Simulation summary

As measured, LiLa2RuO6 (P21/c) has an ordered moment of 2.2 μB (powder, for Ru, neutron diffraction). At the TASK level, LiLa2RuO6 (C2/m, no. 12) shows a largest single-site spin moment (m_max) of 2.082 μB.

According to DFT (PBEsol), Ta3MnFe2 (P4/mmm, no. 123) has a stiffness matrix element C33 of 364.1 GPa, a stiffness matrix element C44 of 78.09 GPa, a VRH Poisson's ratio of 0.341, a polycrystalline P-wave velocity of 5.081 km/s, a shear sound speed (polycrystalline) of 2.493 km/s and a θD from elastic constants of 346.3 K.

At the DFT-LDA level, MnAt2 (C2/m, no. 12) shows a largest single-site spin moment (m_max) of 4.717 μB.

At the PET-MAD-S 1.6 (machine-learned potential) level, B20 FeSi (-1.5% biaxial strain in the (110) plane) shows an atomic volume of 10.5 Å³/atom.